Simulation summary

Q: What does TASK give for CsMg<sub>4</sub>P<sub>3</sub> in P4/mmm?
A: The hole mass (harmonic mean over directions) is 1.347 m_e.

Experiment gives GaN (wurtzite, P63mc) a band gap of 3.5 eV.
Q: What does PBEsol give for B1 GaN?
A: The calculated band gap is 0.52 eV.

Q: What does LDA give for In<sub>2</sub>CoNiSb<sub>2</sub> in R3m?
A: The density of states within about 0.2 eV of the Fermi level is 0.397 states/eV per atom.

Q: What does r2SCAN give for Rb<sub>2</sub>NaInBr<sub>4</sub> in P2/m?
A: The lowest optical phonon at the zone centre (negative if imaginary) is 26.03 cm⁻¹.

Task: estimate the r2SCAN result for CaCdC<sub>2</sub>N<sub>4</sub> in R-3m (1:1 superlattice).
Answer: volume 13.9 Å³/atom

Q: What does SevenNet-l3i5 (machine-learned potential) give for HfWTi<sub>2</sub>Si<sub>4</sub> in Pmm2?
A: The formation energy is -0.43 eV/atom.

Task: estimate the PBEsol result for MoNi<sub>6</sub>In in P4/mmm.
Answer: lowest optical phonon at the zone centre (negative if imaginary) 117.4 cm⁻¹, resistivity from phonons at 300 K (in the basal plane) 39.68 μΩ cm, resistivity from phonons at 300 K (along c) 51.17 μΩ cm, electron-phonon coupling constant λ 0.295 and electrons' mean free path at 300 K 4.169 nm

Q: What does G0W0+BSE give for Rb<sub>4</sub>H<sub>3</sub>Cl in Pm-3m?
A: The refractive index at 589 nm with excitons is 1.702.

Q: What does r2SCAN give for Li<sub>2</sub>MgSiSe<sub>3</sub>S in P1?
A: The static dielectric constant is 6.9.

Q: What does HSE06 give for Au3GaBi2 in I4/mmm?
A: The volume is 23.9 Å³/atom.

Task: estimate the LDA result for TiFe<sub>2</sub>Co<sub>2</sub>Au in Imm2 (+2% equibiaxial strain in (001), other strain components zero) (remark: doubtful).
Answer: net magnetic moment 1.08 μB/atom

Q: What does r2SCAN+rVV10 give for AgNiIn<sub>3</sub> in P3m1?
A: The density of states within about 0.2 eV of the Fermi level is 0.223 states/eV per atom.

Q: What does PBEsol give for K<sub>2</sub>HfH<sub>6</sub> in P-62m?
A: The lowest optical phonon at the zone centre (negative if imaginary) is 85.22 cm⁻¹, the mean electronic relative permittivity is 3.861, the long-wavelength refractive index (mean over directions) is 1.965 and the birefringence (extraordinary less ordinary index) is 0.187.

Task: estimate the r2SCAN result for perovskite KMgF<sub>3</sub> in Pm-3m (+3.38% shear deformation between [001] and [110]).
Answer: mean distance to the nearest neighbour 2.143 Å, shortest distance from Mg to its first shell of neighbours 1.985 Å and longest distance from Mg to its first shell of neighbours 1.986 Å

Q: What does r2SCAN give for Sn<sub>5</sub>S<sub>2</sub>Se<sub>2</sub>Te in R3m?
A: The lowest optical phonon at the zone centre (negative if imaginary) is 30.40 cm⁻¹.

Task: estimate the r2SCAN result for CuAgIn in Cc (remark: doubtful: the cell and its end members may not have kept one structure).
Answer: energy of mixing from Ag2In and Cu2In in the C2/c structure 15.22 meV/atom